R-3m CuInO2(01-12) on P63cm GdInO3(10-10) | r2SCAN+rVV10 | work of separation: 1.23 J/m² | shortest distance across: 2.09 Å | interface dipole: 1.11 eV
LaPd3(100) grown on TaMoN(001) | r2SCAN+rVV10 | work of separation: 2.29 J/m² | shortest distance across: 2.23 Å | contact potential: 2.15 eV
Cs2S3(110) grown on Bi2Te3(0001) | r2SCAN+rVV10 | work of separation: 0.204 J/m² | shortest distance across: 3.42 Å | interface dipole: -1.04 eV
2D heterostructure SrFI/GaSe | r2SCAN+rVV10 with HSE06 band edges (remark: this method failed a lab check: barrier for holes) | hole barrier from the lower sheet into the upper: 0.878 eV
BaB2O4(11-20) deposited on monoclinic Ga2O3(100) | r2SCAN+rVV10 with HSE06 band edges | valence offset (film less substrate): 0.315 eV | conduction offset (film less substrate): 2.87 eV
Li2CN2(100) grown on Ge2Sb2Te5(0001) | r2SCAN+rVV10 | work of separation: 0.245 J/m² | shortest distance across: 3.10 Å | interface dipole: -0.305 eV
Co2FeGa (Fm-3m) | r2SCAN | calculated band gap: 0.00 eV; vs experimental value: band gap 0 eV (metallic, no gap)
ZnSb(100) grown on Sb2S3(100), lattice match 2 | r2SCAN+rVV10 | work of separation: 0.247 J/m² | shortest distance across: 2.43 Å | interface dipole: 0.137 eV